crystal	symmetry	case	method	remark	result	experimental value
AgTe2Y	P2/m, No. 10	-	PBEsol	-	m_h* (harmonic average over directions) 0.208 m_0; Hill-averaged shear modulus G_H 17.45 GPa; VRH-averaged elastic modulus E 45.66 GPa; Poisson's ratio from the Hill-averaged bulk and shear moduli 0.308; speed of sound (longitudinal, polycrystalline) 3.163 km/s	-
Cu3Ni2Zn	P6/mmm, No. 191	same cell size and shape as MgNi2Cu3	HSE12s	-	calculated bandgap 0.00 eV	-
Cd2Cs2SnTe4	C2/m, No. 12	-	PBEsol	-	m_h* (harmonic average over directions) 0.786 m_0; Hill-averaged shear modulus G_H 12.26 GPa; VRH-averaged elastic modulus E 30.86 GPa; Poisson's ratio from the Hill-averaged bulk and shear moduli 0.259; speed of sound (longitudinal, polycrystalline) 2.591 km/s	-
Ba3La4Se9	R3, No. 146	-	SevenNet-l3i5 (machine-learned potential)	without LO-TO splitting	top zone-centre optical mode 192 1/cm	-
mercury(I) iodide	I4/mmm, No. 139	-	HSE06+D3(BJ)	-	frequency of the lowest Γ-point optical mode (negative values denote imaginary frequencies) 11.75 1/cm	-
Ir5Ta	Cmmm, No. 65	+1.5% (001) biaxial strain, out-of-plane dimension fixed	r2SCAN	without LO-TO splitting	top zone-centre optical mode 194 1/cm	-
wurtzite ZnSe	P63mc	+1% biaxial strain in the (11-20) plane	evGW0@r2SCAN	-	calculated E_g^dir 2.696 eV	unstrained ZnSe (wurtzite, P63mc): band gap = 2.83 eV (300 K, direct)
GaInNSb	P4/nmm, No. 129	-	HISS	-	frequency of the lowest Γ-point optical mode (negative values denote imaginary frequencies) -72.01 1/cm	-
Cu3In4	Cmmm, No. 65	same cell size and shape as Rh3In4	PBEsol	-	N(E) within ~0.2 eV of E_F 0.327 states/eV per atom	-
CuTiZr2	P4/mmm, No. 123	-	PET-MAD-S 1.6 (machine-learned potential)	doubtful: it relaxed to a cell whose proportions differ from the given one's by over 8%	V/N 18.9 Å^3/atom	-
LiTe2Y	P-3m1, No. 164	-	AM05	-	V/N 27.7 Å^3/atom	-
ordered Mg0.5Hg0.5O	C2/c, No. 15	-	PBEsol+D3(BJ)	-	calculated E_g^dir 2.056 eV	-
PdSi2Y3Zn3	P-62m, No. 189	-	r2SCAN	-	electrical resistivity at 300 K 66.4 micro-ohm cm	-
ordered Cs0.5K0.5BiO2	C2, No. 5	-	r2SCAN+D3(BJ)	-	ε_∞ (isotropic average) 3.803; n_∞ (orientational average) 1.950	-
GeTiV	I4/mmm, No. 139	-	MACE-MPA-0 (machine-learned potential)	without LO-TO splitting	top zone-centre optical mode 274 1/cm	-
cotunnite hafnia	Pnma, No. 62	-	HISS	without LO-TO splitting	top zone-centre optical mode 736 1/cm	HfO2 (monoclinic, P21/c): highest zone-centre phonon = 774 cm⁻¹ (highest Raman-active mode, Raman spectroscopy)
ordered Nb0.5Ta0.5Mo2	Cmmm, No. 65	[100], [001] shear strain component = +3%	HISS	-	N(E) within ~0.2 eV of E_F 0.327 states/eV per atom; strain energy per atom 7.454 meV per atom; shearing stress (τ) 4.989 GPa	-
Al4BiP2Sb	P-4m2, No. 115	-	HSE06	-	V/N 25.1 Å^3/atom	-
chalcopyrite ZnGeAs2	I-42d	+2.4% biaxial strain in the (110) plane	HSE06	-	V/N 23.6 Å^3/atom	unstrained ZnGeAs2 (I-42d): volume = 22.40 Å³/atom (diffraction)
ordered NaInS1.5Te0.5	C2, No. 5	-	r2SCAN	-	ΔH_f -0.99 eV per atom	-
ordered SrS0.5Se0.5	R3m, No. 160	-	r2SCAN	-	V/N 29.4 Å^3/atom	-
ordered In0.5Al0.5S	P-1, No. 2	-	sX-LDA	-	calculated E_g^dir 0.983 eV	-
F2IK	P6_3/mmc, No. 194	(10-10) in-plane biaxial strain of +1.5%	PET-MAD-S 1.6 (machine-learned potential)	-	strain energy per atom 1.229 meV per atom; direction-averaged in-plane stress σ_ip (positive for tension) 0.487 GPa	-
AsBeCs	P6_3/mmc, No. 194	-	r2SCAN	-	calculated bandgap 0.67 eV	-